DFT results

formula  symmetry  system  functional  remark  result  lab value
tetragonal Ca<sub>2</sub>WSeO<sub>8</sub>  I-4, No. 82  -  r²SCAN  -  electron band mass 1.15 mₑ  -
trigonal TiSi<sub>2</sub>C<sub>3</sub>  P3m1, No. 156  -  r2SCAN+D3(BJ)-ATM  -  lowest zone-centre optic mode frequency (negative when imaginary) 63.42 cm⁻¹; mean high-frequency relative permittivity 10.36; n<sub>∞</sub> (orientational average) 3.219  -
monoclinic La<sub>2</sub>Pt<sub>2</sub>SbAs  C2/m, No. 12  -  r²SCAN  -  D(E) averaged from about 0.4 eV below to about 0.4 eV above E<sub>F</sub> 0.344 states/eV per atom; maximum phonon frequency at Γ (simulation cell) 210.5 cm⁻¹  -
SrBi2HfO6  R3  at 4 GPa  r²SCAN  -  mean atomic volume 15.0 Å3/atom  -
monoclinic SiGe  C2/m, No. 12  -  optB86b-vdW  -  computed energy gap 0.52 eV  Si0.5Ge0.5 (alloy, amorphous): optical gap = 1.45 eV (film, hydrogenated a-Si,Ge:H, about 50 at.% Ge, glow discharge, Tauc plot)
monoclinic BiSb<sub>3</sub>S<sub>4</sub>Te<sub>2</sub>  Cm, No. 8  -1% uniaxial strain along [010]  rVV10  without LO-TO splitting  highest Γ-point phonon frequency 238 cm⁻¹  -
trigonal Sn<sub>3</sub>PtS<sub>6</sub>Se<sub>2</sub>  P3m1, No. 156  -1.2% uniaxial strain along [11-20]  rVV10  without LO-TO splitting  highest Γ-point phonon frequency 329 cm⁻¹  -
monoclinic Ga<sub>2</sub>InNSb<sub>2</sub>  Cm, No. 8  -  PET-OMAD-S (machine-learned potential)  -  mean atomic volume 23.1 Å3/atom  -
tetragonal Ta<sub>4</sub>FeCo  I422, No. 97  +1.5% shear strain between [110] and [001]  r²SCAN  -  mean distance to the closest neighbouring atom 2.563 Å; shortest Ta nearest-neighbour distance 2.575 Å; d<sub>max</sub> from Ta to its first coordination shell 3.227 Å  -
rhombohedral BaMgAg<sub>2</sub>  R-3m, No. 166  -  HSE03  -  lowest zone-centre optic mode frequency (negative when imaginary) 61.71 cm⁻¹  -
LaNi2Ga  R-3m  -  rSCAN  -  D(E) averaged from about 0.2 eV below to about 0.2 eV above E<sub>F</sub> 0.687 states/eV per atom; Fermi velocity averaged over the Fermi surface 4.041 10⁵ m/s  -
rhombohedral magnesium hafnate  R3c, No. 161  on the lattice of MgTiO3  HSE  -  computed energy gap 7.31 eV  -
ScAlPAs  R3m  -0.5% biaxial strain in the (11-20) plane  GGA-PBEsol  -  ΔE vs. the undeformed cell 0.388 meV atom⁻¹; avg. in-plane stress (+ = tension) -0.514 GPa  -
Sr4ZrPb3O12  P-1  -0.8% biaxial strain in the (010) plane  optB88-vdW  -  computed energy gap 1.47 eV  -
LaRhH6  R-3m  -  DD-RSH-CAM  -  computed energy gap 2.76 eV  -
Ni2GeO4  Fd-3m  -1% biaxial strain in the (001) plane  PBEsol+DMFT  -  maximum dynamically screened moment of a d shell in the paramagnetic state 1.871 μ_B; largest instantaneous d-shell moment m<sub>inst</sub> 1.905 μ_B  -
Ba4In3Ga3Si2  Imm2  -  GGA-PBEsol  -  ΔE<sub>f</sub> -0.43 eV/atom  -
monoclinic In<sub>3</sub>AlN<sub>3</sub>As  Cm, No. 8  -  HSE  -  mean distance d<sub>avg</sub> of the 4 nearest atoms from the N site 2.137 Å  -
ThCr2Si2-type SrCo<sub>2</sub>Si<sub>2</sub>  -  -  RPA@r2SCAN  -  ΔE<sub>f</sub> -0.42 eV/atom  -
tetragonal AgBS<sub>2</sub>  I-42d, No. 122  -  GGA-PBEsol  -  bulk elastic modulus 105 GPa  -
Cu2PS4  I-42m  +2.4% biaxial strain in the (001) plane  r²SCAN  -  lattice parameter a 5.607 Å; lattice parameter c 8.734 Å; ρ 3.462 g cm⁻³; mean distance to the closest neighbouring atom 2.121 Å; shortest S nearest-neighbour distance 2.057 Å; d<sub>max</sub> from S to its first coordination shell 2.283 Å  -
tetragonal Sr<sub>2</sub>MgAg  P4mm, No. 99  -  HSE  -  θ<sub>D</sub>^el 190.3 K  -
trigonal Mg<sub>3</sub>Zn<sub>3</sub>S<sub>2</sub>Te<sub>4</sub>  P3m1, No. 156  -  mBJ  -  electron band mass 0.34 mₑ  -
Mo2SiGe3  Amm2  -  HISS+SOC  -  mean atomic volume 14.2 Å3/atom  -
rhombohedral NbV<sub>2</sub>S<sub>3</sub>  R32, No. 155  -  r²SCAN  -  ρ 5.720 g cm⁻³; mean distance to the closest neighbouring atom 2.409 Å; lattice parameter a 5.556 Å; lattice parameter c 9.481 Å; mean separation ⟨d⟩ between niobium and its 6 closest neighbors 2.455 Å; mean separation ⟨d⟩ between vanadium and its 6 closest neighbors 2.425 Å  -
cubic RuPt<sub>3</sub>  Pm-3m, No. 221  -  HSE  -  computed energy gap 0.00 eV  -
trigonal Sn<sub>4</sub>Pb<sub>2</sub>SeTe<sub>5</sub>  P3m1, No. 156  -  PET-OMat-S (machine-learned potential)  without LO-TO splitting  highest Γ-point phonon frequency 138 cm⁻¹  -
Cu2CdSiSeSTe2  P1  -  HISS  -  polycrystalline longitudinal sound velocity 4.218 km s⁻¹; polycrystalline transverse sound velocity 2.232 km s⁻¹; θ<sub>D</sub>^el 256.8 K  -
L10 PtMn  -  -  r²SCAN  -  computed energy gap 0.00 eV  band gap = 0 eV (metallic, no gap)
monoclinic InGaBAlP<sub>4</sub>  Pm, No. 6  -  GGA-PBEsol  -  mean atomic volume 19.0 Å3/atom  -
cubic LiAgO  F-43m, No. 216  -  r²SCAN  -  formation energy referenced to the Fm-3m phases of Li<sub>2</sub>O and Ag<sub>2</sub>O 219.4 meV atom⁻¹  -
rhombohedral CaCu<sub>4</sub>As<sub>2</sub>  R-3m, No. 166  +2.25% shear strain between [0001] and [1-100]  r2SCAN+SOC  -  computed energy gap 0.00 eV  -